Task: estimate the DFT-PBEsol result for a (100)-oriented tetragonal intermetallic CrFe3Ir4 surface [I4/mmm] (3.7-Å-thick slab) (remark: doubtful).
Answer: workfunction 5.11 eV

Q: What does DFT-PBEsol give for a (100)-oriented tetragonal intermetallic YZnGa3 surface [I4mm] (6.2-Å-thick slab)?
A: The workfunction is 4.32 eV.

Q: What does DFT-r2SCAN give for a (010)-oriented orthorhombic intermetallic NpPt surface [Cmcm] (15.4-Å-thick slab) (remark: doubtful: the cells may be in different spin or electronic states, so their differences needn't come from the stated change)?
A: The workfunction is 3.08 eV.

Q: What does DFT-PBEsol give for a (010)-oriented orthorhombic intermetallic AuAg3 surface [Cmcm] (9.9-Å-thick slab)?
A: The workfunction is 4.73 eV.

Task: estimate the optB86b-vdW result for the (100) surface of tetragonal barium calcium antimonide (BaCaSb) [P4/nmm] (12.3-Å-thick slab).
Answer: workfunction 2.85 eV

Q: What does mBEEF give for a (001)-oriented film of intermetallic SrNi2In2 (≈10-Å-thick layer with the outermost In substituted by Tl, indices in the ordered crystal's lattice basis)?
A: The workfunction is 4.14 eV.

Task: estimate the DFT-PBEsol result for a (001)-oriented monoclinic K2IrCl2Br4 surface [C2/m] (11.7-Å-thick slab).
Answer: workfunction 5.80 eV

Task: estimate the HSEsol result for a (101) film of V8Pt (about 11 Å thick ({310} on the underlying cubic axes), with Ta for the outermost V) (remark: doubtful: this k-mesh is coarse for a metal).
Answer: workfunction 3.91 eV

Task: estimate the DFT-PBEsol result for a (101)-oriented tetragonal intermetallic Zr2Ni2Ag surface [P4/mbm] (8.9-Å-thick slab).
Answer: workfunction 3.62 eV

Task: estimate the r2SCAN+SOC result for the (110) surface of La2IrPd [P4/mmm] (5.0 Å film).
Answer: workfunction 2.57 eV

Task: estimate the BEEF-vdW result for a (110)-oriented tetragonal intermetallic Sc5CoAg4 surface [P4/mmm] (6.9-Å-thick slab).
Answer: workfunction 3.67 eV

Task: estimate the DFT-HSE06 result for the (311) surface of Au [Im-3m] (6.4 Å film).
Answer: workfunction 5.08 eV
Measurements on Au (fcc, Fm-3m) find a work function of 5.26 eV (He I UPS).

Q: What does DFT-HSE06 give for a (001)-oriented cubic Nb4GeSe8 surface [F-43m] (15.6-Å-thick slab)?
A: The workfunction is 4.69 eV.

Q: What does TM give for Br substituting for Se in a sheet of WMoS3Se (1 in 6) (remark: doubtful)?
A: The workfunction is 3.84 eV.

Task: estimate the DFT-PBEsol result for a (100)-oriented tetragonal intermetallic SrPdAuSn2 surface [P4/nmm] (4.7-Å-thick slab).
Answer: workfunction 3.46 eV

Task: estimate the DFT (LDA) result for the (110) surface of tetragonal yttrium hafnium nitride (Y4HfN5) [I4/m] (16.0-Å-thick slab).
Answer: workfunction 1.30 eV

Q: What does DFT-PBEsol give for a (100)-oriented tetragonal intermetallic Cu8In surface [I4/mmm] (11.6-Å-thick slab)?
A: The workfunction is 4.50 eV.

Task: estimate the DFT-PBEsol result for a (110)-oriented monoclinic intermetallic Co2Pt2Ni7 surface [C2/m] (9.7-Å-thick slab).
Answer: workfunction 4.71 eV

Task: estimate the BEEF-vdW result for a (110)-oriented tetragonal intermetallic Ni2AuCu surface [P4mm] (7.7-Å-thick slab).
Answer: workfunction 5.14 eV

Q: What does r2SCAN+D3(BJ)+SOC give for the (101) surface of Ag4Sn [I4/m] (10.6 Å film) (remark: doubtful)?
A: The workfunction is 4.09 eV.

Task: estimate the DFT-HSE06 result for a (10-10)-oriented hexagonal intermetallic WCr2 surface [P63/mmc] (12.4-Å-thick slab).
Answer: workfunction 4.49 eV

Q: What does MGGAC give for a (100)-oriented tetragonal intermetallic WPt2Ni surface [I4/mmm] (7.6-Å-thick slab)?
A: The workfunction is 5.43 eV.

Task: estimate the mBEEF result for the (10-10) surface of ZrTiGe [P-62m] (18.3 Å film).
Answer: workfunction 3.56 eV

Task: estimate the r2SCAN+SOC result for the (100) surface of tetragonal barium silver germanide (BaAg2Ge2) [I4/mmm] (6.8-Å-thick slab).
Answer: workfunction 3.65 eV

Task: estimate the DFT-HSE06 result for a (010)-oriented orthorhombic intermetallic Mg4La2PtCu surface [Amm2] (6.5-Å-thick slab).
Answer: workfunction 3.16 eV

Task: estimate the HSEsol result for a (100)-oriented tetragonal intermetallic Mg6AgAl surface [I4/mmm] (11.2-Å-thick slab).
Answer: workfunction 3.72 eV

Task: estimate the DFT-PBEsol result for a (100)-oriented monoclinic intermetallic Pt3Ni7 surface [C2/m] (12.8-Å-thick slab).
Answer: workfunction 4.92 eV

Task: estimate the DFT-HSE06 result for the (001) surface of cubic silver sulfide (AgS2) [Pa-3] (6.1-Å-thick slab).
Answer: workfunction 5.57 eV

Q: What does DFT-r2SCAN give for a (100)-oriented orthorhombic intermetallic Ir3Co surface [Imm2] (5.4-Å-thick slab) (remark: doubtful)?
A: The workfunction is 4.92 eV.

Q: What does MS-PBEl give for a (11-20)-oriented rhombohedral intermetallic PdAu2 surface [R-3m] (8.5-Å-thick slab)?
A: The workfunction is 4.89 eV.

Task: estimate the DFT-r2SCAN result for a (10-10)-oriented trigonal intermetallic Ta4W5 surface [P-3m1] (15.7-Å-thick slab).
Answer: workfunction 4.13 eV

Task: estimate the DFT-PBEsol result for a (010)-oriented orthorhombic intermetallic BaCo2Ga5 surface [Immm] (10.3-Å-thick slab).
Answer: workfunction 3.83 eV